Calculated properties

At the GFN1-xTB (tight binding) level, GaAlP2 [Pmn21] shows an arithmetic mean of the Voigt and Reuss shear moduli of 36.34 GPa, a Young's modulus E in the Hill approximation of 92.72 GPa, a Poisson's ratio (Hill) of 0.276, a Vickers hardness (empirical model) of 5.487 GPa, an isotropic aggregate V<sub>P</sub> of 6.250 km/s and a transverse sound velocity v<sub>t</sub> of the polycrystalline aggregate of 3.478 km/s.
According to PET-OMAD-S (machine-learned potential), LaMg4Si3 [P4/mmm] has an arithmetic mean of the Voigt and Reuss shear moduli of 31.74 GPa, a Young's modulus E in the Hill approximation of 80.96 GPa, an elastic stiffness coefficient c<sub>11</sub> of 103.9 GPa, an elastic stiffness coefficient c<sub>12</sub> of 32.85 GPa, an elastic stiffness coefficient c<sub>13</sub> of 44.35 GPa and an elastic stiffness coefficient c<sub>33</sub> of 89.92 GPa.
According to DFT-r2SCAN, rutile tin dioxide has an arithmetic mean of the Voigt and Reuss shear moduli of 98.13 GPa, a Young's modulus E in the Hill approximation of 254.3 GPa, an elastic stiffness coefficient c<sub>11</sub> of 254.0 GPa, an elastic stiffness coefficient c<sub>12</sub> of 174.9 GPa and an elastic stiffness coefficient c<sub>13</sub> of 152.0 GPa. As measured, it has a shear modulus of 101.8 GPa (rutile), a Young's modulus of 263 GPa (298 K), a C11 of 261.7 GPa (single crystal), a C12 of 177.2 GPa (cassiterite (rutile structure), 298 K) and a C13 of 155.5 GPa (single crystal).
According to EAM (force field), FeNi<sub>2</sub> [#139] has an arithmetic mean of the Voigt and Reuss shear moduli of 140.1 GPa, a Young's modulus E in the Hill approximation of 359.7 GPa, an elastic stiffness coefficient c<sub>11</sub> of 447.4 GPa, an elastic stiffness coefficient c<sub>12</sub> of 106.0 GPa, an elastic stiffness coefficient c<sub>13</sub> of 257.3 GPa and an elastic stiffness coefficient c<sub>33</sub> of 393.6 GPa.
According to PET-MAD-S 1.6 (machine-learned potential), NaMoC<sub>3</sub> [#221] has an arithmetic mean of the Voigt and Reuss shear moduli of 48.69 GPa, a Young's modulus E in the Hill approximation of 131.0 GPa, an elastic stiffness coefficient c<sub>11</sub> of 402.4 GPa, an elastic stiffness coefficient c<sub>12</sub> of 10.55 GPa, an elastic stiffness coefficient c<sub>44</sub> of 8.57 GPa and a Poisson's ratio (Hill) of 0.345.
At the DFT-PBEsol level, InBPAs [Pmm2] shows an arithmetic mean of the Voigt and Reuss shear moduli of 41.44 GPa and a Young's modulus E in the Hill approximation of 107.7 GPa.
At the PET-OMat-S (machine-learned potential) level, zinc-blende Si<sub>0.5</sub>Ge<sub>0.5</sub> shows an arithmetic mean of the Voigt and Reuss shear moduli of 53.24 GPa, a Young's modulus E in the Hill approximation of 128.3 GPa, an energy relative to the Pmma phase of 7.01 meV/atom, a Poisson's ratio (Hill) of 0.205, a Vickers hardness (empirical model) of 8.039 GPa and an isotropic aggregate V<sub>P</sub> of 6.135 km/s.
According to PET-OMAD-S (machine-learned potential), NaAgTe [#129] has an arithmetic mean of the Voigt and Reuss shear moduli of 11.82 GPa, a Young's modulus E in the Hill approximation of 31.32 GPa, an elastic stiffness coefficient c<sub>11</sub> of 56.99 GPa, an elastic stiffness coefficient c<sub>12</sub> of 7.77 GPa, an elastic stiffness coefficient c<sub>13</sub> of 22.98 GPa and an elastic stiffness coefficient c<sub>33</sub> of 46.34 GPa.